Simulation summary

compound	symmetry	case	theory	result	expt.
Ti1 W3	Fm-3m, #225	(211) surface plane	r2SCAN	work function 4.08 eV	-
SnS2	I-42d	-	r2SCAN+rVV10	density 3.75 g/cm³; energy above competing phases 108 meV/atom; cohesive energy 3.62 eV/atom	SnS2 (P-3m1): cohesive energy = 3.49 eV per atom (heats of formation); SnS2 (hexagonal, P-3m1): density = 4.5 g/cm³
Bi1 Br2 Cl1 S1 Se3 W2	C2, #5	-	r2SCAN	volume 26.9 Å³ per atom	-
Ge1 Ni4 P1	Pnma, #62	(111) surface plane, no spin	r2SCAN	work function 4.86 eV	-
Ca1 Ga3 La1 O1 S6	P21, #4	-	HSE06	volume 22.0 Å³ per atom	-
Ba1 Hg1 Se2	Pca21, #29	-	DD-r2SCANH with spin-orbit coupling	calculated band gap 3.00 eV	Ba1 Hg1 Se2 (Pmc21): band gap = 1.56 eV (optical diffuse reflectance spectroscopy)
Ac3 Al3 Lu2 O12	Ia-3d, #230	-	HSE06	calculated least direct gap 4.77 eV	-
S7 Sc6	P-3, #147	-	r2SCAN+rVV10	mean surface energy of the equilibrium shape 0.63 J/m²; share of the equilibrium shape on its main form of face 50 %; flatness of the equilibrium shape 2.16; elongation of the equilibrium shape 1; sphericity of the equilibrium shape 0.78; formation energy of a 5 nm particle -2.040 eV per atom	-